First-principles data

* YBiCr2O6 (R3), +3.6% biaxial strain in the (0001) plane, other dimensions held: BLYP highest spin magnetic moment among all atomic sites 2.836 μ_B
* PtHfSe2Te2, 2D slab: HSE (remark: doubtful) ionization potential (IP) 5.15 eV
* Pb4CuSe4S4 (R3m): PET-MAD-S 1.6 (machine-learned potential) isotropic shear modulus μ (Hill approximation) 14.95 GPa, VRH Young's modulus 40.01 GPa, stiffness matrix element C11 63.36 GPa, stiffness matrix element C12 30.45 GPa, stiffness matrix element C13 28.31 GPa, stiffness matrix element C33 69.71 GPa
* ε-SnAg3, uniaxially strained by -1.6% along [001]: DFT-LDA mean atomic volume 17.5 Å³/atom; vs observed: unstrained SnAg3 (Pmmn): volume 18.49 Å³/atom (diffraction)
* w-BN (P6_3mc), uniaxially strained by +1.5% along [0001], zero transverse strain: GGA-PBEsol strain energy 4.120 meV per atom, σ (uniaxial, tension positive) 14.87 GPa
* Al2O3 (C2/m), on the lattice of Ga2O3: DFT-LDA calculated electronic band gap 3.59 eV; vs observed: unstrained Al2O3 (θ, C2/m): band gap 7.4 eV
* PbHgSSe (Pmm2): PET-OMAD-S (machine-learned potential) (remark: without LO-TO splitting) maximum zone-center phonon frequency (no LO-TO splitting) 235 cm-1
* Mn2CaSb2 (P-3m1): HSEsol highest spin magnetic moment among all atomic sites 4.311 μ_B; vs observed: ordered moment 3.4 μB (for Mn, neutron diffraction)
* Pb2Si4CGe5 (P3m1): r²SCAN+rVV10 average DOS within approximately ±0.4 eV of the Fermi level 0.303 states/eV per atom
* ZnCdPbO3 (P4mm): rev-vdW-DF2 mean atomic volume 16.4 Å³/atom
* Al3PAs2 (P3m1): PBE+D3(BJ) lowest ω_opt(Γ) (< 0 if imaginary) 65.54 cm-1
* Al2AsBi (R3m): GGA-PBEsol mean atomic volume 27.2 Å³/atom
* WMoSe4 (Pmma): rev-vdW-DF2 ΔHf -0.62 eV per atom
* wurtzite GaN (P63mc): MACE-MPA-0 (machine-learned potential) bulk elastic modulus 155 GPa; vs observed: bulk modulus 210 GPa (hexagonal, Voigt average of measured single-crystal stiffnesses)
* hexagonal diamond Si (P63/mmc), +1.2% biaxial strain in the (0001) plane: spline MEAM (force field) lowest ω_opt(Γ) (< 0 if imaginary) 160.2 cm-1
* GeSi5N8 (Pm): revPBE directionally averaged hole effective mass (harmonic mean) 1.056 m_0
* Cr4SrO9 (Pmmn): PBE+U net magnetization 0.00 μ_B/atom
* H2HgSnO4 (Pmc2_1): SCAN calculated smallest direct gap 0.541 eV
* TiMoSi2 (Pmm2), -1.5% biaxial strain in the (001) plane: DFT-LDA average DOS within approximately ±0.2 eV of the Fermi level 0.464 states/eV per atom, mean magnitude of the group velocity on the Fermi surface 5.131 10⁵ m/s, strain energy 6.152 meV per atom, mean in-plane stress (negative in compression) -4.461 GPa
* VTaLi2O6 (P4/m): MACE-MPA-0 (machine-learned potential) mean atomic volume 10.9 Å³/atom
* Ru2PS2Br (P2_1): DFT-LDA (remark: doubtful: the average over energy may be far from the value at the Fermi level itself, and can even change the other way) average DOS within approximately ±0.4 eV of the Fermi level 0.205 states/eV per atom
* Nb3Hf3Si2 (R32): MACE-MPA-0 (machine-learned potential) isotropic shear modulus μ (Hill approximation) 76.84 GPa, VRH Young's modulus 201.4 GPa, stiffness matrix element C11 275.7 GPa, stiffness matrix element C12 126.9 GPa, stiffness matrix element C13 128.9 GPa, stiffness matrix element C33 271.0 GPa
* VTa3O10 (Pm): GGA-PBE average nearest-neighbor distance at the 5-coordinate V site 1.875 Å
* oldhamite (CaS), +0.75% biaxial strain parallel to (001): GGA-PBE calculated electronic band gap 2.39 eV; vs observed: unstrained CaS (Fm-3m): band gap 4.5 eV
* PbInAg6 (P4/mmm): GGA-PBE average DOS within approximately ±0.2 eV of the Fermi level 0.289 states/eV per atom
* Al6Ni2PtRh3 (P4mm): PET-OMat-S (machine-learned potential) lowest ω_opt(Γ) (< 0 if imaginary) 52.66 cm-1
* SnInCu (P3m1): SevenNet-l3i5 (machine-learned potential) isotropic shear modulus μ (Hill approximation) 5.21 GPa, VRH Young's modulus 15.13 GPa, stiffness matrix element C11 54.67 GPa, stiffness matrix element C12 49.48 GPa, stiffness matrix element C13 52.60 GPa, stiffness matrix element C33 84.40 GPa
* GaIn4As5 (R3m), under 4 GPa pressure: GGA-PBEsol volumetric change -5.882 %
* Pb3CdTe4 (Pm-3m): GGA-PBE (remark: doubtful: the k-mesh, or the interpolation on it, may be too coarse) average DOS within approximately ±0.2 eV of the Fermi level 0.083 states/eV per atom
* cubic BiRb3 (Fm-3m), lattice fixed to that of Cs3Bi: GGA-PBEsol average distance from each atom to its closest neighbor 3.981 Å, average nearest-neighbor distance at the 8-coordinate Rb site 3.981 Å
* Ga3Al3P5As (P3m1), +1% biaxial strain in the (0001) plane: rSCAN directionally averaged hole effective mass (harmonic mean) 0.359 m_0
* Si3GeO8 (R-3): GGA-PBEsol directionally averaged hole effective mass (harmonic mean) 1.476 m_0